Computed values

When Ga1 O3 Sc1 (R3m) is calculated with DFT (PBEsol), the softest optical mode frequency at q = 0 (negative if unstable) is 99.21 cm-1, the ⟨ε_∞⟩ is 4.832, the mean long-wavelength refractive index is 2.198 and the n_e − n_o is -0.099.
We ran DFT (PBE) on Zn2SSe (P3m1) (+4.5% uniaxial strain along [11-20]) and found that its E_strained − E_unstrained is 9.730 meV atom⁻¹ and its uniaxial stress (tension positive) is 3.267 GPa.
We ran PW91 on RbAgCl2 (P-3m1) and found that its computed E_gap is 2.66 eV.
When YLuO3 (P3m1) (+1.2% biaxial strain in the (0001) plane) is calculated with PET-OMAD-S (machine-learned potential), the E_strained − E_unstrained is 2.404 meV atom⁻¹ and the mean in-plane stress (negative in compression) is 2.352 GPa.
When Al12 Cu1 Gd2 (P4/nbm) is calculated with PBE+U, the unit-cell edge length a is 6.028 Å and the length of lattice vector c is 15.93 Å.
When Si5 Sn3 (Pm) is calculated with HSE06 hybrid DFT, the computed minimum direct energy gap is 0.645 eV.
When Hf1 O8 Zr3 (P-4m2) (uniaxial strain ∥ [001]: -0.8%) is calculated with DFT (PBEsol), the E_strained − E_unstrained is 0.800 meV atom⁻¹ and the uniaxial stress (tension positive) is -2.547 GPa.
When S2 Se4 Sn3 (P3m1) is calculated with DFT-LDA (remark: doubtful: it includes the strain energy of another functional's geometry), the E_form is -0.36 eV per atom.
When PbSnBi2 (P3m1) (+1.5% biaxial strain in the (0001) plane, other dimensions held) is calculated with MS2, the electronic DOS in a window of about ±0.2 eV centered on the Fermi energy is 0.293 states/eV per atom.
We ran DFT (PBEsol) on Al1 Co1 (Cm) and found that its volume is 11.7 Å3/atom.
When CeMo2CSi2 (P4/mmm) is measured, the band gap is 0 eV (a metal, no gap). We ran DFT (PBE) on CeMo2CSi2 (P4/mmm) and found that its computed E_gap is 0.00 eV.
We ran PET-MAD-S 1.6 (machine-learned potential) on Au1 Ga1 S3 (Cc) and found that its compression modulus is 40 GPa.
We ran GW (G0W0@PBEsol) on WMoSeTe3 (P3m1) (-0.5% biaxial strain in the (0001) plane) and found that its computed E_gap is 1.00 eV.
When Mo1 Se1 Te1 (P-6m2) (+1.8% shear, axes [11-20] and [1-100]) is calculated with rev-vdW-DF2, the E_strained − E_unstrained is 1.336 meV atom⁻¹ and the shear stress component is 1.019 GPa.
We ran RPBE on Al2 Lu1 O6 Y1 (P-3m1) (ε_biax = +1.6% in the (10-10) plane) and found that its hole effective mass m_h* harmonically averaged over directions is 1.250 m₀.
We ran optB88-vdW on Al2 C1 N1 Zr4 (P-3m1) (+2.4% biaxial strain parallel to (0001), zero out-of-plane strain) and found that its electronic DOS in a window of about ±0.2 eV centered on the Fermi energy is 0.339 states/eV per atom.